Simulation summary

r²SCAN gives B₁₄₄O₂₃S in P3m1, No. 156 (no spin) a formation energy from the elements of -0.7 eV per atom. derived from a search for surface states (r2SCAN) predicts that Cu2Ga2Si3P4S4 in P-4 has a bulk bandgap retention at the surface with a semilocal functional of 100 %. r²SCAN gives a (110)-oriented surface of inverse trirutile Cr₂MoO₆ an adsorption energy of the undissociated CH₄ molecule with the r²SCAN meta-GGA of -0.24 eV. r2SCAN+U+rVV10 predicts that a (001)-oriented surface of NaCo₃O₆ in C2/m, No. 12 has a γ_surf of 0.6 J m-2. r2SCAN+rVV10 gives Ga3Si4S3 in P-3m1 a formation energy from the elements of -0.4 eV per atom. a fit to the RPA's screening (on r2SCAN's bands) gives K₂Ba₅Mg₃H₁₈ in R3̄m, No. 166 a screening wave vector of 1.19 Å⁻¹. r2SCAN+rVV10 predicts that AgHf₂Te₄ in P2/m, No. 10 has a compression modulus of 50 GPa. r²SCAN gives AcRhSi3 in C2/m (face: (0 0 1), rich: Si) an E_surf of the most favourable (001) termination at the Si-rich extreme of 0.70 J m-2 and a work function of the most stable (001) termination in the Si-rich limit of 4.04 eV. r2SCAN+rVV10 gives a (001)-oriented surface of ordered GeSe₀.₇₅S₀.₂₅ in P1̄, No. 2 an E_vac − E_VBM of 5.0 eV. r²SCAN predicts that ErPt in Pnma, No. 62 (no spin) has a mean atomic volume of 21 Å³/atom. r²SCAN predicts that La₂SnSe in R3̄m, No. 166 has a compression modulus of 54 GPa. HSE06 predicts that Ag₂S (silver sulfide) in P2₁2₁2₁, No. 19 has a theoretical band gap of 0.9 eV. When Ag2S (α) is measured, the band gap is 1.0 eV (approximate). r²SCAN predicts that the (320) surface of InGaN2 in Pna21 has a γ_surf of 1.7 J m-2. r2SCAN+rVV10 predicts that Cs2NaAlAs2 in Ibam has a mean atomic volume of 30 Å³/atom. rev-vdW-DF2 predicts that AgCl (silver chloride) in P6₃/mmc, No. 194 has a net magnetization of 0.0 Bohr magnetons per atom. r²SCAN predicts that a (201̄)-oriented surface of Ac₄Mg₇Ge₆ in C2/m, No. 12 has a γ_surf of 0.8 J m-2. r²SCAN gives the (110) surface of ScCo2Si in Fm-3m a γ_surf of 1.8 J m-2. r²SCAN gives Co2FeSi in Fm-3m a maximum magnetic moment on an individual atom of 3.10 μB, a magnetization of 1.59 T, an absolute DOS spin polarization at EF of 71 % and an energy of the lowest non-ferromagnetic order relative to the ferromagnetic state of 185 meV per magnetic atom. In the lab, it shows an ordered moment of 2.6 μB (L2_1 full Heusler, for Fe, 300 K, XMCD at L2) and a saturation magnetisation of 1.508 T (L21). r²SCAN gives Zr₃In₂N₂ in P6₃/mmc, No. 194 a mean atomic volume of 17 Å³/atom. r2SCAN+rVV10 gives the (100) surface of CuNbMo2S6 in Pnma (against: TiO2) an ionisation potential from a semi-local functional of 4.35 eV and a semilocal EA of 3.70 eV. r²SCAN predicts that the (110) surface of Sr20O8(AsO3)5(AsO4)3 in P1 (remark: may be polar) has a γ_surf of 0.7 J m-2. r2SCAN+U predicts that Ba₄CeMn₃(PO₄)₈ in C2/m, No. 12 has a crystal density of 4.03 g/cc and a decomposition energy (negative if stable) of 31 meV/atom. r²SCAN predicts that a (101̄0)-oriented surface of Ta₃C in P6₃/mmc, No. 194 has a work function φ of 4.5 eV. r²SCAN gives a (111)-oriented surface of Ti₂Fe₄AlSb in P4/mmm, No. 123 (no spin) a γ_surf of 2.8 J m-2. r²SCAN gives Si₃₃C₃₁ in Pm, No. 6 a mean atomic volume of 11 Å³/atom. an optimally tuned hybrid (PBE-based) predicts that ordered Ga₀.₈Al₀.₂N in I4̄m2, No. 119 has a tuned fraction of short-range exact exchange of 26.4 % and a spread Ω of the Wannier function used in the optimal tuning of 1.38 Å². r²SCAN predicts that LaAgSe in P6₃/mmc, No. 194 has a rigidity modulus of 28 GPa and an E of 72 GPa. RPBE predicts that a (010)-oriented surface of Rh₂SnAs in P2₁/c, No. 14 (remark: on (010), next to Rh) has a RPBE activation energy for H₂ dissociation from the gas phase of 0.20 eV, a DFT-RPBE transition state energy for dissociative chemisorption of H₂ of 0.20 eV and a DFT-RPBE energy of side-by-side H₂ dissociation products of 0.09 eV. HSE06 predicts that Sr3Ga3Ge2TaO14 in P321 has a theoretical direct band gap of 5.41 eV and a theoretical band gap including spin-orbit coupling of 5.33 eV. the study of adsorption in HSE06 (starting from r2SCAN's structures) predicts that a (001)-oriented surface of Ruddlesden-Popper strontium orthotitanate has a CO adsorption energy (HSE06) of -0.36 eV. r2SCAN+rVV10 gives CsMo₃Se₃ in P6₃/m, No. 176 a net magnetization of 0.0 Bohr magnetons per atom. HSEsol predicts that stannite Cu₂HgSnTe₄ has a mean atomic volume of 29 Å³/atom.